First-principles data

Ba2TiSnO6 in P4/mmm by PBEsol -> lattice parameter a 5.723 Å, cell parameter along the c axis 4.067 Å, density 6.697 g/cm³, average nearest-neighbor distance ⟨d<sub>NN</sub>⟩ 2.166 Å, Ba–neighbour distance averaged over the 12 closest atoms 2.867 Å
double perovskite AgBa<sub>2</sub>IO<sub>6</sub> by PBEsol -> lattice parameter a 8.417 Å
CuHf2Sb3 in P-4m2 by PBE -> lattice parameter a 3.922 Å, cell parameter along the c axis 8.569 Å [observed: a = 3.922, c = 8.595 Å (diffraction)]
MoSe<sub>4</sub>W in P-6m2, substitutional N on the Se site (next to 3 W), site fraction 1/16 by PBE+D3(BJ) -> lattice parameter a 3.260 Å, cell parameter along the c axis 12.75 Å, mean dopant-site bond length (CN = 3) 2.004 Å, ΔV/V (per-atom volumes) -1.321 %
MoO<sub>12</sub>W<sub>3</sub> in P4mm, substitutional Cr on the W site (site 2 of 3), site fraction 1/6 by PBE (remark: doubtful) -> lattice parameter a 5.294 Å, cell parameter along the c axis 8.166 Å, mean dopant-site bond length (CN = 5) 1.798 Å, ΔV/V (per-atom volumes) -0.569 %
Ag<sub>2</sub>AuSn in P3m1 by PBEsol -> lattice parameter a 3.029 Å, cell parameter along the c axis 9.469 Å
InN<sub>3</sub>Sc<sub>2</sub> in I4/mmm, substitutional Al on the Sc site, site fraction 1/10 by r2SCAN -> lattice parameter a 3.209 Å, cell parameter along the c axis 13.65 Å, mean dopant-site bond length (CN = 6) 2.173 Å, ΔV/V (per-atom volumes) -1.571 %
O<sub>4</sub>SiSn in Cmmm, substitutional In on the Sn site, site fraction 1/8 by PBEsol -> lattice parameter a 6.287 Å, unit cell dimension b 6.466 Å, cell parameter along the c axis 2.951 Å, mean dopant-site bond length (CN = 6) 2.100 Å, ΔV/V (per-atom volumes) 0.712 %
MgLi in R-3m by PBEsol -> lattice parameter a 4.819 Å, cell parameter along the c axis 5.918 Å, density 1.308 g/cm³, average nearest-neighbor distance ⟨d<sub>NN</sub>⟩ 2.952 Å, Li–neighbour distance averaged over the 8 closest atoms 2.954 Å
N<sub>4</sub>Sn<sub>3</sub> in P31c, substitutional Ga on the Sn site (site 1 of 2), site fraction 1/12 by PBEsol -> lattice parameter a 9.082 Å, cell parameter along the c axis 6.532 Å, mean dopant-site bond length (CN = 4) 1.931 Å, ΔV/V (per-atom volumes) -1.506 %
Si<sub>3</sub>TiV<sub>4</sub> in I4/mcm by PBE -> lattice parameter a 9.540 Å, cell parameter along the c axis 4.719 Å, density 5.195 g/cm³, average nearest-neighbor distance ⟨d<sub>NN</sub>⟩ 2.467 Å, closest atom–atom distance 2.360 Å
BiSbSeTe2 in R3m, As substituting for Se, 7.69% As by PBE+D3(BJ) -> lattice parameter a 4.231 Å, cell parameter along the c axis 29.73 Å, mean dopant-site bond length (CN = 6) 2.968 Å, ΔV/V (per-atom volumes) 0.041 %